DFT results

Within LDA, Ga2AlN3 [P3m1] is found to have a theoretical direct gap Eg,dir of 2.331 eV. In experiments on Ga2AlN3 (alloy, P63mc), the band gap is 4.09 eV (film, photoluminescence peak). A free-standing 2D crystal of monoclinic InSe (number of layers: 3) was studied in HSE06@PBE, where its theoretical direct gap Eg,dir equals 2.164 eV. Experiment gives bulk InSe (layered) a smallest direct gap of 1.42 eV (optical).